cubic CaO3Ti; DFT-HSE06; calculated band gap: 3.36 eV [expt.: CaO3Ti (perovskite, Pnma): band gap = 3.49 eV (commercial sample)]
skutterudite CoSb3; DFT-PBE (remark: doubtful: the gap is so narrow that the bands may be crossed or inverted); calculated band gap: 0.14 eV [expt.: band gap = 0.23 eV (skutterudite)]
OZn (P42/mnm); LDA+U; calculated band gap: 1.58 eV [expt.: OZn (phase not stated): band gap = 3.44 eV (direct, extrapolated to 0 K)]
8H-SZn (P63mc), (0001) in-plane biaxial strain of +1%; HSE06@PBE; calculated band gap: 3.30 eV [expt.: unstrained SZn (8H, P63mc): band gap = 3.83 eV]
MgO2Zn (Cm), biaxially strained by +3% in the (001) plane, cell otherwise fixed; PBE+D3(BJ); calculated band gap: 1.67 eV [expt.: MgO2Zn (alloy, P63mc): band gap = 4.5 eV (film)]
1T-PtSe2 (P-3m1), +1.2% uniaxial strain along [1-100]; PBE+D3(BJ); calculated band gap: 0.00 eV [expt.: PtSe2 (1T, P-3m1): band gap = 0.62 eV (film, bilayer, scanning tunneling spectroscopy)]
Ca3SeSi (Imma), biaxially strained by -3% in the (001) plane, cell otherwise fixed; DFT-r2SCAN; calculated band gap: 0.62 eV
Cr3O7P (R3m); DFT-PBEsol; calculated band gap: 0.00 eV
Ge2HfO8Zr (I-4); HSE06@PBE; calculated band gap: 6.09 eV
layered hexagonal AlN; GW (G₀W₀@PBE); calculated band gap: 4.80 eV [expt.: AlN (phase not stated): band gap = 6.2 eV (extrapolated to 0 K, Varshni fit)]
CsRb (P4/mmm), +1% biaxial strain in the (100) plane; DFT (LDA); calculated band gap: 0.00 eV
Cu7InO4 (P2/m), uniaxially strained by -1.5% along [001]; DFT-PBE; calculated band gap: 0.27 eV